When In12P6As3Bi2Sb (P1, no. 1) is calculated with revPBE (remark: doubtful: it includes the strain energy of another functional's geometry), the mixing energy relative to In4P2AsSb and In4P2AsBi in the Cm structure is 0.409 meV per atom.
When C (R-3m) is calculated with rVV10, the lattice parameter a is 2.470 Å and the ⟨dNN⟩ is 1.426 Å.
We ran r2SCAN meta-GGA on ScGeSbTe4 (Cm, no. 8) and found that its theoretical band-gap energy is 0.00 eV.
We ran r²SCAN+rVV10 on B substituting for C (next to 3 Hf and 3 W) in Hf3WAl2C2 (P3m1) (1 in 8) and found that its average DOS within approximately ±0.4 eV of the Fermi level is 0.329 states/eV per atom.
When NiB (nickel monoboride) (Pnma, no. 62) is calculated with DFT (PBE) (remark: doubtful: it includes the strain energy of another functional's geometry), the heat of formation is -0.27 eV/atom. Experimentally, NiB (Cmcm) has a formation enthalpy of -46 kJ/mol (quoted from thermochemical reference data).
We ran DFT (PBE) on the (010) surface of PtNiGe2 (P21/m) (7.2 Å film) and found that its work function φ is 4.65 eV.
When a sheet of CdP2SnS6 (R-3, no. 148) (1 layer) is calculated with r2SCAN meta-GGA (remark: doubtful: it includes the strain energy of another functional's geometry), the energy of cleavage is 0.03 J m-2.
We ran HSE06 hybrid DFT on a P-for-S substitution (PS) in ordered CdS0.5Se0.5 (P3m1, no. 156) (1 in 9) and found that its theoretical widest band gap in the vicinity of the Fermi level is 1.271 eV, its net magnetic moment of the simulation cell (spin only) is 1 μB and its maximum spin magnetic moment on a single atom is 0.153 μB.
We ran PET-OMat-S (machine-learned potential) on Zn5S4Te (I-4m2) and found that its bulk modulus B0 is 62 GPa.
We ran r2SCAN meta-GGA on the (111) face of cesium hexaiodostannate(IV) double perovskite (20.9 Å film) and found that its ionization energy is 5.98 eV. Experimentally, Cs2SnI6 (Fm-3m) has an ionisation energy of 5.94 eV (powder, 300 K, UPS).
We ran r2SCAN meta-GGA on the (100) face of rutile stannic oxide (9.5 Å film) (remark: doubtful: it includes the strain energy of another functional's geometry) and found that its surface formation energy is 1.48 J m-2.
When a Zn-for-Cd substitution (ZnCd) in CdSnAs2 (cadmium tin arsenide) (R-3m, no. 166) (1 in 7) is calculated with DFT (PBEsol), the ΔE_sub is 0.12 eV.
When the (010) face of lautite (CuAsS) (3.8 Å film) is calculated with r2SCAN meta-GGA, the ⟨dNN⟩ is 2.207 Å, the geometric slab thickness excluding atomic radii is 2.077 Å and the separation of the closest pair of atoms is 2.190 Å.
We ran PET-OMAD-S (machine-learned potential) on TiNbAl6 (C2/m, no. 12) (remark: without LO-TO splitting) and found that its top zone-centre optical mode is 336 1/cm.
When a sheet of ordered Cd0.5Zn0.5Cl2 (C2/m, no. 12) (3 layers) is calculated with DFT-LDA, the ionization energy is 8.08 eV.
When Pb2AlNbO6 (P4/mmm, no. 123) is calculated with DFT (PBEsol), the lattice parameter a is 3.943 Å, the lattice parameter c is 7.800 Å, the density is 8.632 g/cm^3, the ⟨dNN⟩ is 2.082 Å and the average distance from Nb to its 6 nearest neighbors is 1.974 Å.
We ran PBE+D3 on the (11-20) face of alpha-lithium nitride (12.6 Å film) and found that its theoretical band-gap energy is 0.74 eV. Experiment gives bulk Li3N (hexagonal alpha-Li3N, P6/mmm) a band gap of 2.18 eV (single crystal, optical measurement).
When the neutral Zr vacancy (VZr) in HfZrN (Pmn21, no. 31) (24-atom cell, from the pure elements) is calculated with DFT (PBEsol), the energy of formation is 4.13 eV.
We ran r2SCAN meta-GGA on a Sb-for-W substitution (SbW) (site 2 of 2) in WN (tungsten mononitride) (P63/mmc, no. 194) (1 in 16) (remark: doubtful) and found that its ΔE_sub is 3.90 eV.
When Ge5Si9 (R3m, no. 160) is calculated with AM05 (remark: doubtful: it includes the strain energy of another functional's geometry), the heat of formation is 0.02 eV/atom.
When the (001) face of TaSTe (I-4m2, no. 119) (10.4 Å film) is calculated with DFT (PBEsol), the average DOS within approximately ±0.2 eV of the Fermi level is 0.335 states/eV per atom.
When the (110) surface of zinc-blende AlAs (F-43m) (22.3 Å film) is calculated with PBEsol+D3(BJ)-ATM, the ionization energy is 5.36 eV. As measured, AlAs (F-43m) has an ionisation energy of 6 eV.
When the (11-20) face of InBNP (R3m, no. 160) (6.8 Å film) is calculated with DFT (PBEsol), the ionization energy is 4.86 eV.
When the (10-10) face of Be2GaTi3 (P-3m1, no. 164) (3.7 Å film) is calculated with DFT (PBEsol), the average DOS within approximately ±0.2 eV of the Fermi level is 1.215 states/eV per atom.
When Si2CGe (P3m1, no. 156) is calculated with r2SCAN meta-GGA, the cell volume per atom is 15.2 Å³ per atom.
We ran PET-MAD-S 1.6 (machine-learned potential) on the neutral Mg vacancy (VMg) (3-fold site) in Mg2Sn2As3 (R3m, no. 160) (28-atom cell, from the pure elements) and found that its energy of formation is 1.25 eV.
We ran DFT (PBEsol) on MnFeCo2 (P4mm, no. 99) (remark: doubtful) and found that its stiffness matrix element C12 is 1.25 GPa, its stiffness matrix element C13 is 116.0 GPa, its stiffness matrix element C33 is 262.5 GPa, its stiffness matrix element C44 is 182.2 GPa, its maximum spin magnetic moment on a single atom is 1.523 μB and its ν (Hill average) is 0.197.
We ran DFT (PBE) on the (001) face of face-centered cubic palladium (9.7 Å film) and found that its average DOS within approximately ±0.2 eV of the Fermi level is 2.147 states/eV per atom.
When Y4Sc2In2SN7 (I4mm) (middle pair) is calculated with AM05 (remark: doubtful: it includes the strain energy of another functional's geometry), the pair binding energy (negative = bound) is 1.002 eV.
When zinc-blende gallium(III) phosphide is calculated with HSE06@PBE, the theoretical band-gap energy is 2.25 eV. Measurements on it find a band gap of 2.3 eV (p-type).
We ran PBE+D3(BJ) on a sheet of AuScSSe (P3m1) (1 layer) and found that its energy of cleavage is 0.41 J m-2.
When the (001) face of ferrite (iron) (21.2 Å film) is calculated with MEAM (force field), the surface formation energy is 2.51 J m-2. Experimentally, Fe (δ, Im-3m) has a mean surface energy of 1.91 J/m² (at melting point, in argon, zero creep).